DFT results

formula; symmetry; system; method; remark; result; measured
hexagonal SrPdAg4; #187; -; hybrid DFT (HSE06); without LO-TO splitting; highest zone-center phonon frequency 194 cm⁻¹; -
hexagonal Ga2O3; #194; -; DFT (PBEsol); -; computed smallest direct gap 2.079 eV; Ga2O3 (β, C2/m): smallest direct gap 4.9 eV (ARPES)
tetragonal YPd2Ge2; #139; +1% axial strain in the [100] direction; hybrid DFT (HSE06); -; "density of states within about 0.2 eV of the Fermi level 0.360 states/eV per atom; energy relative to the unstrained cell 0.648 meV/atom; uniaxial stress, positive in tension 1.323 GPa"; -
rhombohedral Ca2Pt3Si; #166; -; DFT (r2SCAN); -; resistivity at 300 K 22.4 μΩ cm; -
trigonal HfVSe2Te2; #164; -; r2SCAN+D3(BJ); -; "density 7.128 g/cm³; mean distance to the nearest neighbour 2.702 Å; lattice constant a 3.729 Å; lattice constant c 12.43 Å; mean distance from the V site to its 6 nearest neighbours 2.563 Å"; -
trigonal CaYCo2Ge2; #164; -; DFT (PBEsol); -; bulk modulus 86 GPa; -
tetragonal ordered Hf0.5Zr1.5Au; #99; -; DFT (PBEsol); -; volume 20.3 Å³ per atom; -
rhombohedral ordered Ge0.375Si0.625; #160; +1.6% axial strain in the [0001] direction; DFT (LDA); -; computed smallest direct gap 0.674 eV; -
monoclinic AgPO3; #12; -; PBEsol+D3(BJ); doubtful: it includes the strain energy of another functional's geometry; formation energy -1.45 eV per atom; -
BaNbNO2; P4mm; -; DFT (LDA); doubtful: it includes the strain energy of another functional's geometry; formation energy -2.62 eV per atom; -
orthorhombic ordered Sn0.6Si0.4; #44; +1% axial strain in the [010] direction; DFT (r2SCAN); -; "lattice constant a 4.299 Å; lattice constant b 4.370 Å; lattice constant c 30.64 Å; density 4.756 g/cm³; mean distance to the nearest neighbour 2.608 Å; shortest distance from Si to its first shell of neighbours 2.477 Å"; -
trigonal ordered InSn0.5Ge0.5Te3; #157; -; r2SCAN+D3(BJ); -; "highest zone-centre vibration of the computed cell 251.8 cm⁻¹; energy of mixing from InGeTe3 and InSnTe3 in the P-31m structure 2.794 meV/atom"; -
cubic Ta2CrRu; #225; -; DFT (LDA); -; volume 14.5 Å³ per atom; -
monoclinic ordered InBr0.75Cl0.25; #8; -; DFT (r2SCAN); -; formation energy -0.88 eV per atom; -
rhombohedral ordered Ga0.25Al0.75N; #166; +1.5% axial strain in the [1-100] direction; r2SCAN+D3(BJ); -; computed band gap 3.67 eV; Ga0.25Al0.75N (alloy, wurtzite, P63mc): band gap 5.25 eV (film, 300 K, deep-UV photoluminescence)
Rb2Au2HfS4; C222; -; hybrid DFT (HSE06); -; "density 5.875 g/cm³; mean distance to the nearest neighbour 2.687 Å; lattice constant a 6.038 Å; lattice constant b 13.55 Å; lattice constant c 6.021 Å; mean distance from the Au site to its 4 nearest neighbours 2.570 Å"; -